First-principles data

hybrid DFT (HSE06) gives LaN$_4$O$_2$P$_2$Sc [C2/c, monoclinic] an energy of formation of -1.84 eV per atom.

DFT (r2SCAN) gives Cu$_4$HfMg$_2$O$_8$Ti [C2/c, monoclinic] a net moment of 0.00 μB per atom.

DFT (r2SCAN) gives InNb$_6$Si [F4$_1$32, cubic] a bulk modulus of 166 GPa.

DFT (r2SCAN) predicts that Cu2BeO2 [I4/mmm] has a net moment of 0.00 μB per atom.

r2SCAN+U gives Br$_2$NiO$_6$ [P2$_1$, monoclinic] a calculated least direct gap of 3.87 eV.

r2SCAN+rVV10, Reuss's bound at 300 K gives AgScTe$_2$ [P$\bar{3}$m1, trigonal] a Reuss bulk modulus at 300 K by r2SCAN with dispersion forces of 55.7 GPa.

hybrid DFT (HSE06) predicts that AuBiTe [C2/c, monoclinic] has a calculated band gap of 0.17 eV.

DFT (r2SCAN) gives Ge$_2$In$_3$Li$_3$ [P6$_3$/mcm, hexagonal] a ratio of the second-greatest to the greatest of the three principal plasma energies of 0.71, a share of sunlight that a flat surface absorbs of 18 %, a transmittance of daylight through a film 10 nm thick of 14 %, a plasmonic quality −ε1/ε2 at 532 nm of 1.52, a reflectance at 532 nm of 81 % and a contrast of the reflectance between polarisations at 532 nm of 12 points.

DFT (r2SCAN) predicts that a (010)-oriented surface of AlB$_6$LiY [Pmma, orthorhombic] has a work function of 3.41 eV.

r2SCAN, Reuss's bound at 300 K gives Al$_3$Hf$_2$TaTi [P6mm, hexagonal] a Reuss bulk modulus at 300 K by r2SCAN of 133.1 GPa.

DFT (r2SCAN) gives tugarinovite (MoO$_2$) a ratio of the second-greatest to the greatest of the three principal plasma energies of 0.94, a share of sunlight that a flat surface absorbs of 58 %, a transmittance of daylight through a film 200 nm thick of 2 %, a plasmonic quality −ε1/ε2 at 555 nm of 0.00, a reflectance at 555 nm of 19 % and a contrast of the reflectance between polarisations at 555 nm of 7 points.

DFT-PBEsol predicts that the (001) surface of Sc2Ti2WIn [P4/mmm] has a surface energy of 1.34 J/m².

DFT (r2SCAN) gives La3YSi8 [P6/mmm] a volume of 21.1 Å³ per atom.

DFT (r2SCAN) gives C$_3$ScZr$_2$ [C2/m, monoclinic] a resistivity at 300 K of a square wire 8 nm wide in r2SCAN, with any correction for spin-orbit coupling of 25.3 μΩ cm, a Drude lifetime of the electrons at 300 K in r2SCAN, with any correction for spin-orbit coupling of 18.1 fs, a phonon-limited resistivity at 77 K by Ziman's formula in r2SCAN, with any correction for spin-orbit coupling of 0.40 μΩ cm, a plasma energy in r2SCAN, with any correction for spin-orbit coupling of 5.16 eV, a rise of the phonon-limited resistivity with temperature at 300 K of 0.512 % per K and a ratio of the highest to the lowest resistivity by direction in r2SCAN, with any correction for spin-orbit coupling of 1.13.

DFT (r2SCAN) predicts that a (110)-oriented surface of Re$_2$Ta$_2$V [I4mm, tetragonal] has a surface energy of 3.26 J/m².

hybrid DFT (HSE06) gives Ca$_3$Sb$_2$ [Pnma, orthorhombic] a calculated least direct gap of 1.43 eV.

phonons alone in r2SCAN, at 300 K predicts that Sc3ZnAl7Ge [Pmmm] has a mean free path of electrons at 300 K in r2SCAN of 14.1 nm.

DFT (r2SCAN) gives the (211) surface of HgAs2 [I4122] a surface energy of 0.32 J/m².

DFT (r2SCAN) gives AgAsCa$_2$Ge$_2$O$_{12}$Sc$_2$ [I4$_1$/acd, tetragonal] (temperature: 300) a lattice thermal conductivity along c at 300 K by the Boltzmann equation in r2SCAN of 2.68 W/(m K).

DFT (r2SCAN) gives LiCuFeSnS4 [I-4] a shear modulus of 23 GPa and a Young's modulus of 60 GPa.

DFT (r2SCAN) predicts that In$_3$Sr$_8$ [P$\bar{1}$, triclinic] has an energy of formation of -0.37 eV per atom.

DFT (r2SCAN) gives Bi$_4$NaTl [Pmmm, orthorhombic] a ratio of the second-greatest to the greatest of the three principal plasma energies of 0.59, a share of sunlight that a flat surface absorbs of 26 %, a transmittance of daylight through a film 10 nm thick of 24 %, a plasmonic quality −ε1/ε2 at 633 nm of 0.81, a reflectance at 633 nm of 71 % and a contrast of the reflectance between polarisations at 633 nm of 28 points.

As measured, Sb2Se3 (Pnma) has a bulk modulus of 30 GPa (powder, pressure-volume equation of state). r2SCAN+rVV10 gives Sb$_2$Se$_3$ [P$\bar{3}$m1, trigonal] a bulk modulus of 35 GPa.

optB86b-vdW gives PF3 [P213] a calculated band gap of 5.83 eV.